Computed values

Within PBEsol, ordered Sn0.25Si0.75C in P-43m, cubic (-1% uniaxial strain along [111]) is found to have a volume of 11.5 Å³ per atom.
K2Zn3N2Te in P6/mmm, hexagonal (at 0.5 GPa) was studied in LDA, where its volume equals 23.4 Å³ per atom.
Rb2CoNiF6 in P4/mmm was studied in PBE+U, where its volume equals 14.4 Å³ per atom.
In the lab, LiTaO3 (R3c) shows a volume of 10.56 Å³/atom (diffraction). LiTaO3 in Cmcm, orthorhombic was studied in PW91, where its volume equals 14.5 Å³ per atom.
Within PBE+D3(BJ), ordered HfS1.2Se0.8 in Cm, monoclinic (-2% biaxial strain in the (001) plane) is found to have a volume of 22.0 Å³ per atom.
Measurements on unstrained Zn3P2 (P42/nmc) find a volume of 18.59 Å³/atom (diffraction). Within PBE, α-Zn3P2 in P4_2/nmc, tetragonal (-0.8% uniaxial strain along [100]) is found to have a volume of 18.7 Å³ per atom.
Within MACE-MPA-0+D3(BJ) (machine-learned potential), ordered Cd0.5Zn0.5Te in Cm, monoclinic (+1.5% biaxial strain in the (001) plane) is found to have a volume of 32.2 Å³ per atom.
FeCoNi in I4mm (at 12 GPa) was studied in MEAM (force field), where its volume equals 10.7 Å³ per atom.
In experiments on Ca3SnO (Pm-3m), the volume is 22.59 Å³/atom (diffraction). Within SevenNet-l3i5 (machine-learned potential), antiperovskite Ca3SnO in Pm-3m, cubic is found to have a volume of 22.8 Å³ per atom.
Within PBEsol, MgAs2TiS6 in R3, rhombohedral is found to have a volume of 20.6 Å³ per atom.
Within PET-MAD-S 1.6 (machine-learned potential), YSc4AlN6 in Pm, monoclinic is found to have a volume of 11.5 Å³ per atom.
Fe2IrNi in P2/m, monoclinic was studied in LDA (remark: not the ground state), where its volume equals 11.3 Å³ per atom.
Experimentally, PbSe (Fm-3m) has a volume of 28.67 Å³/atom (298 K, diffraction). Within LDA, clausthalite (PbSe) is found to have a volume of 27.4 Å³ per atom.
Measurements on CuInSe2 (I-42d) find a volume of 24.30 Å³/atom (293 K, diffraction). CuInSe2 in P3m1, trigonal was studied in PBEsol, where its volume equals 24.1 Å³ per atom.
When unstrained WB2 (P63/mmc) is measured, the volume is 8.91 Å³/atom (diffraction). Within PET-MAD-S 1.6 (machine-learned potential), hP12-WB2 in P6_3/mmc, hexagonal (+1% biaxial strain in the (10-10) plane) is found to have a volume of 9.2 Å³ per atom.
Within vdW-DF2, Hf8O13 in R-3 is found to have a volume of 14.9 Å³ per atom.
AuCuCo2As2 in P-4m2, tetragonal was studied in PET-OMat-S (machine-learned potential), where its volume equals 14.6 Å³ per atom.
Experimentally, unstrained RuP2 (Pnnm) has a volume of 14.42 Å³/atom (diffraction). Within PBEsol, marcasite-type RuP2 in Pnnm (-1.5% biaxial strain in the (100) plane) is found to have a volume of 14.0 Å³ per atom.
ordered PbS0.5Se0.5 in P4/nmm, tetragonal (-2.4% uniaxial strain along [001]) was studied in r²SCAN, where its volume equals 27.6 Å³ per atom.
Within CHGNet 0.3.0 (machine-learned potential), LaRu2P2 in I4/mmm, tetragonal (+1.2% biaxial strain in the (110) plane) is found to have a volume of 18.0 Å³ per atom.
Within PBE, InAlPSb in R3m is found to have a volume of 28.2 Å³ per atom.
Within LDA, ordered Ba0.5Ca0.5FCl in P4mm, tetragonal (-1.6% uniaxial strain along [001]) is found to have a volume of 18.6 Å³ per atom.
Measurements on NiFe (P4/mmm) find a volume of 11.49 Å³/atom (diffraction). Within SevenNet-l3i5 (machine-learned potential), NiFe in R-3m, rhombohedral is found to have a volume of 11.3 Å³ per atom.
Within MACE-MPA-0 (machine-learned potential), Zn2SSe in Cm (+0.5% biaxial strain in the (100) plane) is found to have a volume of 22.1 Å³ per atom.
In experiments on SiC (P3m1), the volume is 10.35 Å³/atom (diffraction). Within PBEsol, 14H-SiC in P3m1, trigonal is found to have a volume of 10.3 Å³ per atom.
Zr4CN3 in Cmmm, orthorhombic (+1% uniaxial strain along [001]) was studied in PET-OMAD-S (machine-learned potential), where its volume equals 12.1 Å³ per atom.
ordered Mg0.5Hg0.5S in P-4m2, tetragonal (-1.2% biaxial strain in the (001) plane) was studied in PBEsol, where its volume equals 23.8 Å³ per atom.
Within SevenNet-0 (machine-learned potential), PtPdAu2 in P2/m, monoclinic (+1% uniaxial strain along [001]) is found to have a volume of 16.8 Å³ per atom.
Within PET-MAD-S 1.6 (machine-learned potential), rock-salt SnP in Fm-3m, cubic is found to have a volume of 21.4 Å³ per atom.
RuNiSi4 in P4/mmm, tetragonal (-1.5% biaxial strain in the (110) plane) was studied in PBE, where its volume equals 14.2 Å³ per atom.
Sn2GeC in P-4m2, tetragonal (-1% biaxial strain in the (001) plane) was studied in PBE, where its volume equals 22.3 Å³ per atom.
Measurements on unstrained Li8PbO6 (R-3) find a volume of 9.24 Å³/atom (diffraction). Li8PbO6 in R-3, rhombohedral (-2% biaxial strain in the (11-20) plane) was studied in MACE-MPA-0 (machine-learned potential), where its volume equals 9.4 Å³ per atom.